Computed values

formula & symmetry & case & measured & functional & remark & top zone-centre optical mode [cm-1] \\
\hline
Fe$_{3}$SeO$_{6}$ & R3, rhombohedral & - & - & PET-OMat-S (machine-learned potential) & without LO-TO splitting & 642 \\
ordered Hf$_{0.25}$Zr$_{0.25}$Ti$_{0.5}$N & Cmmm, orthorhombic & - & - & PET-OMAD-S (machine-learned potential) & without LO-TO splitting & 657 \\
ordered Ta$_{0.5}$Nb$_{0.5}$Bi & Imm2, orthorhombic & - & - & DFT-PBEsol & without LO-TO splitting & 215 \\
B3 ZnO & - & +3% [111] uniaxial strain, lateral dimensions fixed & unstrained ZnO (P63mc): highest zone-centre phonon = 551.7 cm⁻¹ (single crystal, 10 K, inelastic neutron scattering) & DFT-PBEsol & without LO-TO splitting & 361 \\
TaSbO$_{5}$ & Cmcm, orthorhombic & - & - & PET-OMat-S (machine-learned potential) & without LO-TO splitting & 996 \\
hcp Fe & P63/mmc & +1.5% biaxial strain in the (10-10) plane & - & SevenNet-0 (machine-learned potential) & without LO-TO splitting & 163 \\
Al2SeS & P-6m2 & - & - & PET-OMat-S+D3(BJ) (machine-learned potential) & without LO-TO splitting & 471 \\
HgK$_{2}$O$_{2}$ & I4/mmm, tetragonal & - & - & DFT-PBEsol & without LO-TO splitting & 616 \\
InCdGaO$_{4}$ & R3m, rhombohedral & - & - & DFT (r2SCAN) & without LO-TO splitting & 624 \\
WHfO$_{4}$ & P4/mmm, tetragonal & - & - & PET-MAD-S 1.6 (machine-learned potential) & without LO-TO splitting & 680 \\
ordered In$_{0.5}$Ga$_{0.5}$P$_{0.5}$Sb$_{0.5}$ & P3m1, trigonal & - & - & DFT-PBEsol & without LO-TO splitting & 326 \\
BaB$_{6}$ & Pm-3m, cubic & - & - & PBE+D3(BJ) & without LO-TO splitting & 1142 \\